First-principles data

[r2SCAN] Hf2NbIn (space group P4/mmm): enthalpy of formation = -0.18 eV atom⁻¹
[B3LYP] Ga3Al2P2Sb3 (space group R3m): mean atomic volume = 26.3 Å³ per atom
[PBEsol] NaNbO2 (space group R3m): θ_D from the mean sound velocity = 619.1 K
[r2SCAN] Be4Si3CN8 (space group C2): relative permittivity ε_r (electronic contribution, averaged over directions) = 4.299, n_avg (long-wavelength limit, mean over directions) = 2.073
[QSGW] InAl3AsSb3 (space group Cm), at 3 GPa: calculated band gap = 1.37 eV
[SCAN] Ti3Ru4Cu (space group R-3m), on the lattice of Ti3Ru4Al: electronic DOS in a window of about ±0.2 eV centered on the Fermi energy = 0.649 states/eV per atom
[r2SCAN] Ag2HgGeTe4 (space group I-42m), +1.5% biaxial strain in the (100) plane, other dimensions held: mean nearest-neighbour distance = 2.718 angstrom, shortest Ag–X distance (X in the first shell) = 2.797 angstrom, maximum first-shell bond length around silver = 2.797 angstrom
[LDA] γ-GaSe (space group R3m), +3% shear strain between [11-20] and [1-100] (remark: without LO-TO splitting): maximum zone-center phonon frequency (no LO-TO splitting) = 312 cm⁻¹; vs experiment: unstrained GaSe (γ, R3m): highest zone-centre phonon 307.4 cm⁻¹ (single crystal, 298 K, A1 mode, Raman scattering)
[PET-MAD-S 1.6 (machine-learned potential)] BeCdSeTe (space group Pmm2), +0.5% biaxial strain in the (100) plane: E_strained − E_unstrained = 0.412 meV per atom, mean in-plane stress (negative in compression) = 0.534 GPa
[BEEF-vdW] Hf3NbGa2N2 (space group P3m1): mean atomic volume = 15.3 Å³ per atom
[PBEsol] PtAgCu3 (space group R3m): B_0 = 177 GPa
[r2SCAN] YV2Ga2 (space group I4/mmm): mass density = 6.267 g/cm3, mean nearest-neighbour distance = 2.639 angstrom, cell length a = 3.832 angstrom, unit cell dimension c = 11.92 angstrom, avg. NN distance at the Ga site (5 neighbors) = 2.563 angstrom
[HSE06] ZnCd3SSe2Te (space group Cm), +3% uniaxial strain along [010]: mean atomic volume = 28.2 Å³ per atom
[HSE06+D3] Ca2In2S5 (space group P-3m1), -1.6% biaxial strain in the (0001) plane: cell length a = 3.951 angstrom, unit cell dimension c = 16.47 angstrom, mass density = 3.506 g/cm3, mean nearest-neighbour distance = 2.533 angstrom, shortest In–X distance (X in the first shell) = 2.356 angstrom, maximum first-shell bond length around indium = 2.520 angstrom
[HSE12s] Ca2EuLa3Zn3In3 (space group Imm2): electronic DOS in a window of about ±0.4 eV centered on the Fermi energy = 0.481 states/eV per atom, spin polarization around the Fermi energy = 6.10 %, maximum atom-resolved spin moment = 7.057 Bohr magnetons, mixing energy relative to CaLaZnIn and EuLaZnIn in the F-43m structure = 2.109 meV per atom
[r2SCAN+D3(BJ)] Sr2GeSiN4 (space group I-4), on the lattice of Ca2GeSiN4: static dielectric constant ε_0 = 11.3
[PBEsol+SOC] Zr2Cu2GaAl (space group P-6m2): electronic DOS in a window of about ±0.2 eV centered on the Fermi energy = 0.815 states/eV per atom
[HSE06] Li4SrSb2 (space group R-3m), +4.5% shear strain between [1-100] and [0001] (remark: without LO-TO splitting): maximum zone-center phonon frequency (no LO-TO splitting) = 396 cm⁻¹
[HSEsol+SOC] Ga2InNAs2 (space group Imm2): calculated band gap = 0.27 eV
[vdW-DF2] Ti2W (space group I4/mmm), +1.5% biaxial strain in the (001) plane: electronic DOS in a window of about ±0.2 eV centered on the Fermi energy = 1.951 states/eV per atom, mean Fermi velocity ⟨v_F⟩ = 2.378 10⁵ m/s, E_strained − E_unstrained = 3.654 meV per atom, mean in-plane stress (negative in compression) = 1.988 GPa
[LDA] GeS2 (space group Pnnm): mean atomic volume = 19.8 Å³ per atom; vs experiment: GeS2 (I-42d): volume 22.88 Å³/atom (diffraction)
[r2SCAN] CoMoN2 (space group P63mc): enthalpy of formation = -0.27 eV atom⁻¹
[r2SCAN] WTaC2 (space group Pmm2) (remark: without LO-TO splitting): maximum zone-center phonon frequency (no LO-TO splitting) = 648 cm⁻¹
[r2SCAN] NiGe (space group P213), on the lattice of NiSi: electronic DOS in a window of about ±0.2 eV centered on the Fermi energy = 0.319 states/eV per atom